- Na2Mg2CS [P4mm], -0.75% biaxial strain in the (001) plane: DFT-PBEsol lattice strain Δd/d_0 of the (001) planes 0.489 %
- WMoSe4, two-dimensional (2D) nanosheet, +3% biaxial strain in its plane: Stillinger-Weber (force field) E(ε) − E(0) 24.43 meV atom⁻¹, average in-plane stress (tensile positive) 3.867 N/m
- Sc2InGaO6 [Cm], +0.75% uniaxial strain along [010]: DFT-PBE (remark: doubtful) hole conductivity effective mass (directional harmonic mean) 1.642 mₑ
- ZrTi3Si4 [P21/m], +1.5% uniaxial strain along [010]: DFT-PBEsol E(ε) − E(0) 2.130 meV atom⁻¹, σ (uniaxial, tension positive) 3.071 GPa
- PtS2 (platinum disulfide) [P-3m1]: PET-OMat-S+D3(BJ) (machine-learned potential) lowest optical-branch frequency at the BZ center (negative for an imaginary mode) 290.8 cm⁻¹
- In6GaAlN8 [Pm]: SevenNet-l3i5+D3(BJ) (machine-learned potential) formation energy from the elements -0.23 eV per atom
- HfZr3O8 [P2]: DFT-PBE mean bond length between the Zr site and its 6 nearest neighbours 2.124 Å
- MoCu [P4/mmm]: DFT-PBEsol aggregate shear-wave velocity V_S 2.536 km s⁻¹, Debye temperature derived from elastic moduli 358.9 K
- Hg3Bi2S2Cl8 [C2/m]: HSE06@PBE computed direct gap E_g,dir 4.124 eV [observed: band gap 3.26 eV (optical measurement)]
- MgCd2Se3 [P63mc]: DFT-PBEsol computed direct gap E_g,dir 0.977 eV
- VNbS2Se2 [P3m1]: PBE+D3(BJ) DOS within ~0.2 eV of E_F 0.621 states/eV per atom, spin polarisation of the electronic states near the Fermi level -18.54 %, largest on-site spin moment 0.809 Bohr magnetons
- MgFe3Se4 [P-4m2], spins ferromagnetic: PW91 total magnetic moment per atom 0.47 Bohr magnetons per atom